First-principles data

Task: estimate the PET-OMat-S (machine-learned potential) result for a neutral gallium-on-indium antisite defect (next to 2 As and 2 P) in In3Ga2PAs4 (space group Cm, monoclinic) (30-atom cell, chemical potentials of the pure elements).
Answer: formation energy E_f -0.14 eV

Task: estimate the HSE06+D3 result for B2TeSeS2 (space group P-1, triclinic) (remark: doubtful: the cell and its end members may not have kept one structure).
Answer: ΔH_mix relative to BSeS (P-1) and BTeS (P-1) -0.969 meV atom⁻¹

Q: What does DFT (r2SCAN) give for In substituting for Ga (next to 3 As and 1 P) in Ga8PAs7 (space group I-42m) (1 in 16)?
A: The unit-cell parameter a is 5.672 angstrom, the unit-cell edge length c is 22.63 angstrom, the average distance from the dopant site to its 4 nearest neighbors is 2.573 angstrom and the change in cell volume per atom is 1.492 %.

Task: estimate the DFT-PBEsol result for a (10-10) surface slab of Sc3Pt2 (thickness of about 12 Å, with substitution of the outermost Pt by Ni).
Answer: mean nearest-neighbor separation 2.615 angstrom, thickness between the outermost atoms 10.03 angstrom and distance from a substituted site to the nearest host atom in the film 2.488 angstrom

Task: estimate the vdW-DF2 result for selenium-site phosphorus (next to 3 Cu and 1 Ge) in orthorhombic Cu2GeSe3 (1-in-15 replacement) (remark: doubtful: it includes the strain energy of another functional's geometry).
Answer: energy of substitution 0.49 eV

Q: What does DFT (r2SCAN) give for Ca4Pt3Ag (10-10) (space group R-3m, rhombohedral) (7.1 Å thin film)?
A: The vacuum work function is 3.04 eV.

Task: estimate the r2SCAN-L result for titanium-site hafnium (12-fold site) in Ti6MnP2 (space group P31m, trigonal) (1-in-18 replacement) (remark: doubtful: the cells may differ in a second way, such as a distortion that only some of them made, so their differences needn't come from the stated change).
Answer: electronic density of states near the Fermi level (within about 0.4 eV) 0.875 states/eV per atom

Q: What does SevenNet-l3i5 (machine-learned potential) give for YPt2Ge2 (space group P4/nmm, tetragonal) (remark: doubtful: it relaxed to a cell whose proportions differ from the given one's by over 8%)?
A: The cell volume per atom is 18.8 A^3/atom.

Q: What does BLYP give for Zn substituting for Mg in MgLaSn2 (space group I-42m) (1 in 8) (remark: doubtful: it includes the strain energy of another functional's geometry)?
A: The energy of substitution is 0.50 eV.

Task: estimate the r2SCAN+rVV10 result for MgZnSi2O6 (001) (space group C2/c, monoclinic) (9.9 Å thin film).
Answer: electron affinity (EA) 3.78 eV

Task: estimate the HSE03 result for CrRu2 (space group C2/m, monoclinic).
Answer: electronic density of states near the Fermi level (within about 0.2 eV) 0.774 states/eV per atom

Q: What does DFT-PBEsol give for ScAgSn (10-10) (space group P6_3mc, hexagonal) (15.8 Å thin film)?
A: The electronic density of states near the Fermi level (within about 0.2 eV) is 0.506 states/eV per atom.

Task: estimate the BLYP+D3 result for CdSnZnO3 (space group P2_1/m, monoclinic).
Answer: calculated largest energy gap near the Fermi level 0.360 eV and calculated highest occupied to lowest unoccupied eigenvalue gap 0.360 eV

Q: What does v2-sregTM give for copper-site lithium in TiCuAl4 (space group I4/mmm, tetragonal) (1-in-4 replacement)?
A: The electronic density of states near the Fermi level (within about 0.4 eV) is 0.808 states/eV per atom.

Q: What does DFT (r2SCAN) give for BaHOBr (010) (space group Pnma, orthorhombic) (4.3 Å thin film)?
A: The calculated band gap is 4.93 eV.

Q: What does SCAN+rVV10 give for nitrogen-site arsenic in AgBC4N4 (space group P-43m, cubic) (1-in-16 replacement) (remark: doubtful: it includes the strain energy of another functional's geometry)?
A: The energy of substitution is 2.47 eV.

Task: estimate the PET-OMAD-S (machine-learned potential) result for MgAu4CuAl2 (space group R-3m, rhombohedral).
Answer: formation energy per atom -0.38 eV per atom

Task: estimate the DFT (r2SCAN) result for a neutral Y-on-Na antisite (site 2 of 2) in KNa2YCl6 (space group R3) (30-atom cell, from the pure elements).
Answer: formation energy E_f 2.22 eV

Task: estimate the DFT (r2SCAN) result for niobium-site zirconium (site 3 of 4) in Ta2Nb4As3P3 (space group P1, triclinic) (1-in-16 replacement).
Answer: unit-cell parameter a 3.393 angstrom, cell parameter along the b axis 3.398 angstrom, unit-cell edge length c 17.64 angstrom, average distance from the dopant site to its 6 nearest neighbors 2.650 angstrom and change in cell volume per atom 0.625 %

Q: What does hybrid DFT (HSE06) give for selenium-site chlorine (site 4 of 6) in CaAsSe3 (space group P1, triclinic) (1-in-18 replacement) (remark: doubtful: the cell, or its vacuum, may be too small for this result)?
A: The calculated largest energy gap near the Fermi level is 0.724 eV.

Task: estimate the DFT (r2SCAN) result for a neutral Ta-on-Al antisite in YTaAl (space group P4/nmm) (24-atom cell, from the pure elements).
Answer: formation energy E_f 2.23 eV

Q: What does rigid-ion Morse (force field) give for Ca2TiGeO6 (space group I4/m, tetragonal)?
A: The cell volume per atom is 10.9 A^3/atom.

Q: What does DFT (r2SCAN) give for a neutral vacancy on the tin sublattice in Sr2SnGe2 (space group P4/mbm, tetragonal) (30 atoms/cell)?
A: The electronic density of states near the Fermi level (within about 0.4 eV) is 0.477 states/eV per atom.

Task: estimate the hybrid DFT (HSE06) result for TiV2WN2 (100) (space group Imm2, orthorhombic) (7.9 Å thin film).
Answer: electronic density of states near the Fermi level (within about 0.2 eV) 0.389 states/eV per atom

Q: What does HISS give for the (110) surface of zircon-type ScVO4 (space group I41/amd) (12.0 Å film)?
A: The calculated smallest valence-to-conduction band gap at the same k-point is 4.793 eV.
Experiment gives bulk ScVO4 (I41/amd) an optical gap of 3.49 eV (77 K, lowest band of the luminescence excitation spectrum).

Task: estimate the hybrid DFT (HSE06) result for LiSrBi (space group P4/nmm, tetragonal).
Answer: calculated smallest valence-to-conduction band gap at the same k-point 1.166 eV

Q: What does DFT (LDA) give for ScRhPtZn (110) (space group F-43m, cubic) (6.6 Å thin film)?
A: The vacuum work function is 4.25 eV.

Task: estimate the SOGGA result for Al substituting for Si (3-fold site) in CeCoSi2 (space group Cmcm) (1 in 16) (remark: doubtful: the result may have an error that comes from the set-up or the analysis).
Answer: electronic density of states near the Fermi level (within about 0.4 eV) 1.174 states/eV per atom

Q: What does DFT (r2SCAN) give for MoPd2 (001) (space group Cmcm, orthorhombic) (11.1 Å thin film)?
A: The vacuum work function is 4.95 eV.

Task: estimate the WC result for Cd3SSeTe (100) (space group Imm2, orthorhombic) (6.5 Å thin film).
Answer: calculated band gap 1.21 eV

Task: estimate the DFT (r2SCAN) result for HfCo2Al5 (space group I4/mmm, tetragonal).
Answer: cell volume per atom 14.1 A^3/atom

Q: What does DFT (r2SCAN) give for platinum-site cobalt (site 1 of 4) in Pt2Ag (space group P3, trigonal) (1-in-24 replacement)?
A: The energy of substitution is 0.22 eV.